At the r2SCAN+U level, Mg2CrO4 in Fd-3m shows a total magnetic moment per atom of 0.0 Bohr magnetons per atom.
At the r2SCANh level, GaGeO3 in P-31m shows a high-frequency dielectric constant of 3.48, a frequency of the lowest Γ-point optical mode of 180 cm⁻¹ and a highest Γ-point phonon frequency including LO–TO splitting of 771 cm⁻¹.
According to r²SCAN, SrMg5Sn2 in Immm has a density of 3.50 g/cc, a formation energy with respect to competing phases of 47 meV atom⁻¹, an atomization energy per atom of 2.41 eV atom⁻¹ and a density of states at the Fermi level of 0.28 per eV per atom.
According to r²SCAN, Ba3V2O8 in R-3m has a density of 5.16 g/cc, a formation energy with respect to competing phases of -141 meV atom⁻¹ and an atomization energy per atom of 6.08 eV atom⁻¹. Measurements on Ba3V2O8 (R-3m) find a density of 5.14 g/cm³.
At the r2SCAN's bands fitted to HSE06's (with spin-orbit coupling) level, ZnBeTe2 in I-42d (temperature: 600, bands: hse06, carriers: electrons, doping: 19) shows a band gap used in the calculation (HSE06 with spin-orbit coupling) of 2.47 eV.
At the r²SCAN level, Zr2NiAl3 in R-3m shows a cell volume per atom of 17 Å^3/atom.
According to r²SCAN, Na2SiSe3 in Cmc2_1 has a shear modulus of 10 GPa and a Young's modulus E of 25 GPa.
According to GGA-PBEsol, rhombohedral LaAlO3 in R-3c (temperature: 300) has a lattice thermal conductivity κl parallel to c at T = 300 K from Boltzmann transport calculations with the PBEsol functional of 9.07 W/(m K). Experimentally, it has a thermal conductivity of 11.5 W/(m K) (295 K, dc heated bar).
According to first-order quasi-harmonic phonons in HSE06 (with r2SCAN's k-mesh correction), MgTe in F-43m has a HSE06 equilibrium volume at 300 K with phonon contributions of 34.04 Å^3/atom and a fraction of the positive expansion contribution compensated by NTE modes (mode Grüneisen parameter γi < 0) at 300 K, calculated with HSE06 of 40 %. As measured, MgTe (P63mc) has a volume of 33.00 Å³/atom (diffraction).
According to r²SCAN, CaNi4P2 in P42/mnm has a K0 of 163 GPa.
According to r²SCAN, kesterite Ag2ZnSnTe4 has a cell volume per atom of 32 Å^3/atom.
According to r²SCAN, orthorhombic perovskite CaOsO3 has a density of 8.05 g/cc, a formation energy with respect to competing phases of 86 meV atom⁻¹, an atomization energy per atom of 5.71 eV atom⁻¹ and a density of states at the Fermi level of 0.30 per eV per atom.